Calculated properties

DFT (PBEsol) run on NiPtCoFe5 (P4/mmm, no. 123) finished: volume per atom = 11.6 A^3/atom
MACE-MPA-0 (machine-learned potential) run on KLaHf2O6 (Amm2), at 8 GPa finished: volume per atom = 13.4 A^3/atom
DFT (PBE) run on ordered Hf0.2Zr0.8N (R-3m, no. 166), +1% biaxial strain in the (0001) plane finished: volume per atom = 12.2 A^3/atom
MACE-MPA-0 (machine-learned potential) run on TaTiO4 (Cmmm), -0.75% biaxial strain in the (100) plane finished: volume per atom = 11.3 A^3/atom
DFT (PBEsol) run on Sn3ZrO8 (Fmm2, no. 42), at 3 GPa finished: volume per atom = 28.5 A^3/atom
DFT-LDA run on GaBAsSb (R3m, no. 160), at 7.5 GPa finished: volume per atom = 17.5 A^3/atom
MACE-MPA-0 (machine-learned potential) run on SnRu2Sr3O9 (P4/mmm, no. 123) finished: volume per atom = 13.1 A^3/atom
PET-OMAD-S (machine-learned potential) run on SnInAu2Sb2 (R3m, no. 160), +0.75% uniaxial strain along [0001] finished: volume per atom = 25.0 A^3/atom
DFT (PBEsol) run on CdMgGa4O8 (F-43m), -2% biaxial strain in the (001) plane finished: volume per atom = 10.9 A^3/atom
GFN1-xTB (tight binding) run on zinc-blende boron phosphide (F-43m, no. 216), -3% uniaxial strain along [111] finished: volume per atom = 11.7 A^3/atom; vs observed: unstrained BP (F-43m): volume 11.77 Å³/atom (diffraction)
r²SCAN+D3(BJ) run on potassium niobium oxide (P4mm, no. 99), +2.4% uniaxial strain along [100] finished: volume per atom = 13.0 A^3/atom; vs observed: unstrained KNbO3 (P4mm): volume 12.98 Å³/atom (diffraction)
Stillinger-Weber (force field) run on ordered Hg0.5Zn0.5Te (P-4m2, no. 115), -3% uniaxial strain along [001] finished: volume per atom = 30.6 A^3/atom
DFT (PBEsol) run on TiZrBa2O6 (P4mm, no. 99) finished: volume per atom = 13.7 A^3/atom
DFT (PBEsol) run on Mo2C (Fd-3m) finished: volume per atom = 12.1 A^3/atom
r2SCAN meta-GGA run on AgTlSe (Pnma) finished: volume per atom = 24.8 A^3/atom; vs observed: volume 25.11 Å³/atom (diffraction)
GFN1-xTB (tight binding) run on ZrTi3O8 (C222), +2% uniaxial strain along [001] finished: volume per atom = 10.9 A^3/atom